Computed values

| Formula | Space group | System | Theory | Remark | Result | measured |
|---|---|---|---|---|---|---|
| SiSn | Pm-3m | - | TPSS | doubtful: it includes the strain energy of another functional's geometry | energy difference ΔE with respect to the P-3m1 phase 145.6 meV/atom | - |
| NbAlN | P4/nmm | - | PET-OMAD-S (machine-learned potential) | - | V/N 13 Å3/atom | - |
| SiSbAsO7 | P63 | +0.8% biaxial strain in the (11-20) plane | DFT-PBE | - | cell length c 13.27 Å; mass per unit volume 3.844 g/cm³; average nearest-neighbour interatomic distance 1.765 Å; d_min(Si–first shell) 1.783 Å; longest Si–neighbour distance in the first coordination sphere 1.830 Å; lattice strain perpendicular to the (11-20) planes -0.455 % | - |
| TaNb3Co8 | R3m | +0.8% uniaxial strain along [0001] | SevenNet-l3i5 (machine-learned potential) | - | V/N 13 Å3/atom | - |
| RbYOTe | Pmm2 | - | HSE06@PBE | - | calculated min. direct gap 0.861 eV | - |
| BaSrZr2Se6 | P-6m2 | - | DFT-PBEsol | - | formation enthalpy -1.5 eV/atom | - |
| SiO2 | P6222 | - | PBE+D3(BJ) | - | formation enthalpy -2.8 eV/atom | SiO2 (low-quartz, P3121): formation enthalpy -910.6 kJ/mol (298 K) |
| PtPd | I4_1/amd | - | DFT-PBE | - | density of states within about 0.2 eV of the Fermi energy 2.005 states/eV per atom; mean carrier speed at the Fermi energy 2.628 10⁵ m/s | - |
| GaAl2P3 | C222 | - | DFT-PBEsol | - | a-axis lattice constant 5.461 Å; cell length b 16.38 Å; cell length c 5.460 Å; mass per unit volume 2.946 g/cm³; average nearest-neighbour interatomic distance 2.363 Å; d_min(Al–first shell) 2.365 Å | - |
| LiPtCu | Imma | - | SevenNet-0 (machine-learned potential) | - | V/N 15 Å3/atom | - |
| SnGe2Si5 | P3m1 | +1.6% biaxial strain in the (0001) plane | revTPSS | - | density of states within about 0.2 eV of the Fermi energy 0.118 states/eV per atom; energy difference ΔE with respect to the unstrained lattice 1.458 meV/atom; average of the two in-plane principal stresses (tension taken as positive) 2.701 GPa | - |
| Cd2Zn2S3Se | P3m1 | - | DFT-r2SCAN | - | Debye temperature from elastic wave velocities 255.3 K | - |
| cubic perovskite lead(II) titanate | - | at 6 GPa | DFT-PBE | - | a-axis lattice constant 3.926 Å; mass per unit volume 8.316 g/cm³; average nearest-neighbour interatomic distance 2.126 Å; d_min(Ti–first shell) 1.963 Å; longest Ti–neighbour distance in the first coordination sphere 1.963 Å; relative volume variation -3.189 % | PbTiO3 (P4mm) at ambient pressure: density 7.9 g/cm³ (single crystal); PbTiO3 (cubic perovskite, Pm-3m) at ambient pressure: a = 3.961 Å |
| CdCoF4 | Cmmm | spins ferromagnetic | DFT-PBEsol | - | maximum spin magnetic moment on a single atom 2.538 μB | - |
| InPS4 | I-4 | - | DFT-PBE | - | V/N 26 Å3/atom | volume 23.87 Å³/atom (diffraction) |
| B2 RuTi | Pm-3m | - | DFT-PBEsol | - | incompressibility 235 GPa | - |